Computed values

We ran MACE-MPA-0 (machine-learned potential) on a free-standing 2D crystal of CuAlPBr (-1% biaxial strain in its plane) and found that its energy relative to the unstrained cell is 0.562 meV/atom and its mean in-plane stress, positive in tension is -0.289 N/m.
We ran DFT (PBEsol) on Ir7Ni in C2/m (+1.2% biaxial strain in the (100) plane) and found that its longest distance from Ir to its first shell of neighbours is 2.738 Å and its strain normal to the (100) plane is -0.666 %.
When Ruddlesden–Popper Sr3Ti2O7 (-1% biaxial strain in the (001) plane) is calculated with AM05, the calculated smallest direct gap is 2.174 eV.
When Ba2SrTi3O9 in #25 (-1% uniaxial strain along [010]) is calculated with DFT (PBE), the lattice constant a is 3.970 Å, the lattice constant b is 11.77 Å, the lattice constant c is 4.169 Å, the density is 5.537 g/cm³, the mean distance to the nearest neighbour is 2.070 Å and the shortest distance from Ba to its first shell of neighbours is 2.792 Å.
When BaEuAl8 in #65 is calculated with PET-OMat-S (machine-learned potential), the volume is 22.5 Å³ per atom.
We ran DFT (PBEsol) on ZnSiO3 in #8 (-2% uniaxial strain along [001]) (remark: doubtful) and found that its hole mass (harmonic mean over directions) is 1.424 m_e.
When SnGeSiN4 in #8 (-1% biaxial strain in the (001) plane) is calculated with PET-OMat-S+D3(BJ) (machine-learned potential), the volume is 10.3 Å³ per atom.
We ran DFT (PBEsol) on ordered In0.8Al0.2P in #44 (at 4 GPa) and found that its electron effective mass is 0.10 electron masses.
When In2ScAlO6 in #123 is calculated with DFT (PBE), the density of states within about 0.2 eV of the Fermi level is 0.326 states/eV per atom.
When a free-standing 2D crystal of BiCl3 (+1.6% uniaxial strain in its plane, at right angles to a shortest lattice vector) is calculated with DFT (LDA), the electron effective mass is 0.69 electron masses.
When VO2 (C4 (rutile type), P42/mnm) is measured, the density is 4.65 g/cm³. We ran DFT (PBE) on rutile VO2 in P42/mnm (spins alternating (110) planes) and found that its density is 4.616 g/cm³ and its mean distance to the nearest neighbour is 1.917 Å.
When a free-standing 2D crystal of ScBiTa2O4S4 is calculated with hybrid DFT (HSE06) (remark: doubtful), the electron affinity is 3.24 eV.
We ran DFT (r2SCAN) on Na2Hf3Cl8 in #160 and found that its density is 4.829 g/cm³, its mean distance to the nearest neighbour is 2.606 Å, its lattice constant a is 7.052 Å, its lattice constant c is 20.72 Å and its mean distance from the Hf site to its 8 nearest neighbours is 2.683 Å.
When LaScAl2O6 in #155 is calculated with MACE-MPA-0+D3(BJ) (machine-learned potential), the volume is 10.3 Å³ per atom.
When unstrained SiO2 (P63/mmc) is measured, the volume is 15.23 Å³/atom (diffraction). When β-tridymite SiO2 in #194 (+2.4% biaxial strain in the (0001) plane) is calculated with DFT (PBEsol), the volume is 17.7 Å³ per atom.
In the lab, unstrained SiC (27-layer polytype, R3m) shows a volume of 10.34 Å³/atom (diffraction). When 27R-SiC in #160 (+4.5% uniaxial strain along [0001]) is calculated with DFT (PBEsol), the volume is 10.7 Å³ per atom.